| Crystal | Symmetry | Case | Method | Remark | Result | expt. |
|---|---|---|---|---|---|---|
| In2GaAlAs4 | Pmm2 | neutral Al-on-As antisite (next to 2 Al and 2 Ga), 32-atom cell, from the pure elements | PET-OMat-S+D3(BJ) (machine-learned potential) | - | defect formation energy 2.74 eV | - |
| Al3 Au1 La1 | I4mm, #107 | In replacing Al (InAl) (4-fold site), 1 out of 15 | SevenNet-0 (machine-learned potential) | - | substitutional energy 0.37 eV | - |
| ordered SnS1.5Se0.5 | R-3m, #166 | - | DFT-PBE | - | shear modulus (VRH average) 23.22 GPa; E_Hill 57.13 GPa; elastic modulus C11 68.60 GPa; elastic modulus C12 19.08 GPa; elastic modulus C13 16.41 GPa; elastic modulus C33 76.75 GPa | - |
| Al2 C2 Cr3 Zr1 | P3m1, #156 | Mn replacing Cr (MnCr) (site 1 of 3), 1 out of 12 | DFT-PBEsol | - | degree of spin polarisation around EF 7.41 % | - |
| tetragonal BaSnF4 | - | - | r²SCAN+D3(BJ) | - | calculated smallest direct gap 3.945 eV | - |
| rhombohedral Bi2Se3 | R-3m, #166 | atomically thin sheet, 3 monolayers | vdW-DF | - | calculated smallest direct gap 0.513 eV | Bi2Se3 (tetradymite-type layered, R-3m): optical gap 0.58 eV (few layers, film, 4 layers, optical absorption) |
| face-centered cubic Au | - | neutral H in an interstitial position (H(i)), 27-atom supercell, referenced to the pure elements | PW91 | doubtful: it includes the strain energy of another functional's geometry | defect formation energy 1.24 eV | - |
| (11-20)-oriented C1 Ge1 Si2 surface | P3m1, #156 | 7.0 Å thin film | PET-OMat-S (machine-learned potential) | - | surface energy γ 0.84 J/m2 | - |
| ordered InP0.5As0.5 | Pmn21, #31 | Si replacing As (SiAs), 1 out of 8 | DFT (r2SCAN) | doubtful | substitutional energy 1.82 eV | - |
| ordered Zn1.5Cd0.5SnO4 | Pm, #6 | - | MACE-MPA-0 (machine-learned potential) | - | E_f -1.57 eV atom⁻¹ | - |
| W3Ag | Pm-3m | (111) surface, 9.2 Å film | DFT-PBEsol | - | DOS within ~0.2 eV of EF 0.936 states/eV per atom | - |
| (001)-oriented Si6 Ta2 Ti1 surface | C222, #21 | 13.2 Å thin film | DFT-PBE | - | surface energy γ 2.38 J/m2 | - |
| (010)-oriented Au1 Cu1 Te1 surface | Cmcm, #63 | 13.3 Å thin film | DFT (LDA) | - | work function Φ 4.39 eV | - |
| Cd2 Cl6 Hg1 | C2/m, #12 | - | PBEsol+D3(BJ) | - | hole effective mass (harmonic mean over directions) 1.544 m₀ | - |
| (10-10)-oriented δ-AuSn surface | P63/mmc, #194 | 11.3 Å thin film | DFT (r2SCAN) | - | DOS within ~0.2 eV of EF 0.478 states/eV per atom | - |
| La1 Te3 | Cmcm, #63 | atomically thin sheet, 2 monolayers | vdW-DF-C09 | doubtful | energy of cleavage 0.63 J/m2 | - |